First-principles data

crystal  space group  method  result  experimental value
Cr2(SO4)3  R-3  optB88-vdW  lattice constant a 8.130 Å; lattice parameter c 22.114 Å  a = 8.124, c = 21.944 Å (diffraction)
CrOCl  Pmmn  r²SCAN  b-axis length 3.862 Å; lattice parameter c 8.004 Å  b = 3.864 Å (on the paper's own axes)
Cu  -  HSEsol  isotropic shear modulus 54.2 GPa; E_iso 145 GPa; aggregate Poisson's ratio 0.337; elastic stiffness constant C11 182 GPa; elastic stiffness constant C12 131 GPa; elastic stiffness constant C13 131 GPa  shear modulus = 48 GPa (bulk), Young's modulus = 120 GPa (hard drawn), Poisson's ratio = 0.343 (A1 (fcc)), C11 = 168 GPa (single crystal, 300 K), C12 = 122.5 GPa (fcc, single crystal, listed beside 0 K calculations)
CsCl-type ScRu  -  HSE06+D3  V/N 15.4 Å3/atom  volume = 16.43 Å³/atom (diffraction)